Computed values

| Compound | Space group | Case | Theory | Result | expt. |
|---|---|---|---|---|---|
| MgCdAl₄O₈ | #216 | - | r²SCAN | one-third of the trace of the high-frequency dielectric tensor 3.162; directionally averaged long-wavelength refractive index 1.778; double refraction (n_e − n_o) 0.000 | - |
| NaSrBi | #216 | - | DD-PBE0 | computed VBM–CBM gap 1.41 eV | - |
| hexagonal BaBr2 | P-62m | -3% uniaxial strain along [1-100] | GGA-PBEsol | min. optical phonon freq. at Γ (imag. as negative) 38.22 cm-1; one-third of the trace of the high-frequency dielectric tensor 3.909; directionally averaged long-wavelength refractive index 1.977 | unstrained BaBr2 (Pnma): refractive index = 1.75 (single value) |
| Au2AgZn | P4/mmm | at 6 GPa | PET-OMat-S (machine-learned potential) | min. optical phonon freq. at Γ (imag. as negative) 65.84 cm-1 | - |
| Ba₂CaH₆ | #164 | - | GGA-PBEsol | static dielectric constant κ 46.1 | - |
| wurtzite ZnO | #186 | - | HSE | computed VBM–CBM gap 2.51 eV | band gap = 3.4 eV |
| CaO₄ | #10 | - | rVV10 | Debye temperature (elastic) 408.6 K | - |
| NaLi₂Bi | #160 | - | PET-OMat-S (machine-learned potential) | elastic constant C44 5.34 GPa; Poisson's ratio (Voigt–Reuss–Hill average) 0.199; longitudinal sound speed in the polycrystalline material 2.839 km/s; shear sound speed (polycrystalline) 1.741 km/s; Debye temperature (elastic) 191.0 K | - |
| PbGeSi₆ | #8 | - | HISS | computed direct band gap 1.012 eV | - |
| MgScZr₂C | #123 | - | GGA-PBEsol | ρλ figure of merit for basal-plane transport 16.40 10⁻¹⁶ Ω m²; ρ_0λ along c 17.71 10⁻¹⁶ Ω m²; Poisson's ratio (Voigt–Reuss–Hill average) 0.208; longitudinal sound speed in the polycrystalline material 6.912 km/s; shear sound speed (polycrystalline) 4.195 km/s; Debye temperature (elastic) 518.3 K | - |
| Hf₂VCN₂ | #8 | - | DFT-LDA | DOS within ~0.2 eV of E_F 0.698 states/eV per atom | - |
| LaNi₂Si₂ | #139 | - | MACE-MPA-0 (machine-learned potential) | maximum phonon frequency at Γ (simulation cell) 303.5 cm-1 | - |
| ordered Mg₀.₅Cd₀.₅As₂ | #17 | (2,2) superlattice | PET-OMat-S (machine-learned potential) | directionally averaged lattice thermal conductivity κ_L at 300 K 1.869 W/m·K; lattice thermal conductivity (κ_xx + κ_yy + κ_zz)/3 at 300 K with one isotope per element 1.879 W/m·K | - |
| PbSiGe₂ | #12 | - | HSE | volume 26.0 Å^3/atom | - |
| Tl₂SnMg₂Te₄ | #12 | - | MS0 | computed direct band gap 1.292 eV | - |
| MnRu₂Ga | #166 | - | HSE | computed VBM–CBM gap 0.00 eV | - |
| Hf₂CuGa | #38 | - | PET-OMat-S (machine-learned potential) | volume 17.9 Å^3/atom | - |
| BaAu₄Sb | #216 | - | GGA-PBEsol | volume 21.8 Å^3/atom | - |
| Cd₅Hg₂S₆Se | #44 | -1% [100] uniaxial strain | PET-OMat-S (machine-learned potential) | volume 26.8 Å^3/atom | - |
| Zn₂SnGePAs₃ | #1 | - | r2SCANh | computed VBM–CBM gap 1.26 eV | - |
| Cs2SeF2Br3Cl | Fmm2 | - | DFT-LDA | formation energy per atom -1.67 eV/atom | - |
| Cd₃HgZn₂Te₆ | #156 | - | GLLB-SC | m_e* 0.06 m0 | - |
| Mg₂CdZnTe₄ | #8 | -1.5% [010] uniaxial strain | DD-RSH-CAM | computed direct band gap 2.706 eV | - |
| α-GeTe | R3m | -2.4% biaxial strain in the (10-10) plane | DFT-LDA | strain energy 5.591 meV/atom; mean in-plane stress σ_∥ (positive = tensile) -1.933 GPa | - |